W2MoS3Se3 in Cm (-1.6% biaxial strain in the (001) plane) was studied in optB88-vdW, where its volume equals 19.5 Å³ per atom. Within DFT (r2SCAN), ordered Sn<sub>0.1</sub>Si<sub>0.4</sub>Ge<sub>0.5</sub> in Imm2, orthorhombic (-1% biaxial strain in the (001) plane) is found to have a volume of 22.3 Å³ per atom. Within PET-OMat-S (machine-learned potential), Hf5TaN6 in P2/m is found to have a volume of 11.5 Å³ per atom. Li2SbNbO6 in R-3 was studied in DFT (PBEsol), where its volume equals 10.5 Å³ per atom. InGaAsSb in Pmm2 was studied in DFT-LDA, where its volume equals 28.0 Å³ per atom. gray tin (Sn) was studied in GFN1-xTB (tight binding), where its volume equals 34.4 Å³ per atom. Experimentally, it has a volume of 34.19 Å³/atom (diffraction). Within DFT (PBEsol), Ti<sub>4</sub>Ge<sub>3</sub>C in Pm, monoclinic is found to have a volume of 16.5 Å³ per atom. EuPbHfTiO<sub>6</sub> in F-43m, cubic was studied in DFT (PBE), where its volume equals 13.2 Å³ per atom. Within MACE-MPA-0 (machine-learned potential), MnCoNi<sub>6</sub> in P4/mmm, tetragonal (+1.5% biaxial strain in the (001) plane) is found to have a volume of 11.4 Å³ per atom. InGa4Sb5 in R3m (-2% biaxial strain in the (0001) plane) was studied in DFT (PBEsol), where its volume equals 28.9 Å³ per atom. TiCoNiSi6 in I4mm (+1.5% uniaxial strain along [100]) was studied in CHGNet 0.3.0 (machine-learned potential), where its volume equals 14.2 Å³ per atom. CuHgO<sub>2</sub> in P3m1, trigonal was studied in SevenNet-l3i5 (machine-learned potential) (remark: doubtful: it relaxed to a cell whose proportions differ from the given one's by over 8%), where its volume equals 14.6 Å³ per atom. Within MACE-MPA-0 (machine-learned potential), Mg<sub>3</sub>HgZn<sub>2</sub>O<sub>6</sub> in P3m1, trigonal is found to have a volume of 13.1 Å³ per atom. MgSnN<sub>2</sub> in P3m1, trigonal was studied in PET-OMat-S (machine-learned potential), where its volume equals 14.5 Å³ per atom. Within SevenNet-l3i5 (machine-learned potential), Ba<sub>3</sub>In<sub>2</sub>O<sub>6</sub> in I4/mmm, tetragonal is found to have a volume of 18.1 Å³ per atom. Measurements on it find a volume of 17.29 Å³/atom (diffraction). Within rev-vdW-DF2, CsRbYTlCl<sub>6</sub> in F-43m, cubic is found to have a volume of 36.0 Å³ per atom. Within PET-OMAD-S+D3(BJ) (machine-learned potential), Hf<sub>3</sub>ZrS<sub>3</sub>Se<sub>5</sub> in P3m1, trigonal (+2.4% biaxial strain in the (0001) plane) is found to have a volume of 22.4 Å³ per atom. Within DFT (PBEsol), cubic Laves phase Au<sub>2</sub>Pb (-1% biaxial strain in the (001) plane) is found to have a volume of 20.8 Å³ per atom. In experiments on unstrained Au2Pb (Fd-3m), the volume is 20.75 Å³/atom (diffraction). Mg2AsBr in R3m (at 4 GPa) was studied in DFT (PBE), where its volume equals 26.1 Å³ per atom. In<sub>3</sub>GaSe<sub>2</sub>S<sub>2</sub> in P3m1, trigonal (+3% biaxial strain in the (0001) plane) was studied in rev-vdW-DF2, where its volume equals 28.3 Å³ per atom. NdMo<sub>6</sub>Te<sub>8</sub> in R-3, rhombohedral was studied in PET-OMat-S (machine-learned potential), where its volume equals 25.4 Å³ per atom. insoluble anhydrite (CaSO<sub>4</sub>) was studied in MACE-MPA-0 (machine-learned potential), where its volume equals 13.2 Å³ per atom. Measurements on it find a volume of 12.71 Å³/atom (diffraction). Within DFT (PBEsol), CrO₆Te in P4mm is found to have a volume of 12.9 Å³ per atom. NiSnAs2 in R3m (-1% uniaxial strain along [11-20]) was studied in PET-OMAD-S (machine-learned potential), where its volume equals 22.3 Å³ per atom.